Compound	Space group	System	Method	Remark	Result	measured
Al5YN6	C2/m, no. 12	-	rev-vdW-DF2	doubtful: it includes the strain energy of another functional's geometry	E_f -1.37 eV atom⁻¹	-
MgZrO3 (magnesium zirconium trioxide)	I4/mcm, no. 140	-	DFT-PBE	-	theoretical density 4.276 g/cm3; mean nearest-neighbour distance 2.123 Å; a 5.626 Å; c 8.024 Å; mean distance d_avg of the 12 nearest atoms from the Mg site 2.853 Å	-
ordered Zr0.25Ti0.75O2	P1, no. 1	+1% biaxial strain in the (001) plane, other dimensions held	DFT-PBE	-	E_strained − E_unstrained 2.094 meV atom⁻¹; average in-plane normal stress (+ tensile, − compressive) 3.045 GPa	-
MnS (manganous sulfide)	P6_3/mmc, no. 194	at 5 GPa	DFT (LDA)	-	net magnetic moment μ 0.00 Bohr magnetons per atom	-
Al2Li3	R-3m, no. 166	+2.4% biaxial strain in the (11-20) plane	r²SCAN+D3(BJ)	-	calculated bandgap energy 0.00 eV	-
SiO2	P6422	-	LAK	-	E_f -3.06 eV atom⁻¹	SiO2 (P3221): formation enthalpy = -910.6 kJ/mol (298.15 K, CODATA key value)
ordered Hf0.5Zr0.5O2	I4_1/a, no. 88	-	WC	doubtful: it includes the strain energy of another functional's geometry	structural energy difference relative to the P21/c form -47.11 meV atom⁻¹	-
α-nickel sulphide	-	-2.4% biaxial strain in the (0001) plane	DFT-PBE	-	volume per atom 13.1 A^3/atom	unstrained NiS (P63/mmc): volume = 13.60 Å³/atom (diffraction)
CrTiC	P3m1, no. 156	-	DFT (LDA)	-	net magnetic moment μ 0.06 Bohr magnetons per atom	-
NiCo2FeB2	Fmm2, no. 42	-1% biaxial strain in the (100) plane	DFT-PBE	-	average DOS within approximately ±0.2 eV of the Fermi level 0.979 states/eV per atom; spin polarization near the Fermi level -48.19 %; maximum site-projected spin moment 1.859 μ_B	-
ordered Ba0.5Sr0.5ZrO3	P4/mmm, no. 123	-	LAK	-	calculated direct gap Eg,dir 4.213 eV	-
GaAl2N3	P-3m1	+3.6% biaxial strain in the (10-10) plane, other dimensions held	PET-OMAD-S (machine-learned potential)	-	E_strained − E_unstrained 42.25 meV atom⁻¹; average in-plane normal stress (+ tensile, − compressive) 19.66 GPa	-
SnZr2Sr3O9	P4/mmm, no. 123	-	DFT (r2SCAN)	-	theoretical density 5.588 g/cm3; mean nearest-neighbour distance 2.221 Å; a 4.131 Å; c 12.33 Å; mean distance d_avg of the 6 nearest atoms from the Zr site 2.069 Å	-
Nb4CN3	Pm-3m, no. 221	-	DFT-PBEsol	-	E_f -1.07 eV atom⁻¹	-
TaSTe	P-6m2, no. 187	-	PET-OMat-S (machine-learned potential)	doubtful: it includes the strain energy of another functional's geometry	E_f -0.61 eV atom⁻¹	-
Pr2EuS4	I-42d, no. 122	-	PBE+U	-	a 8.718 Å; c 8.702 Å	-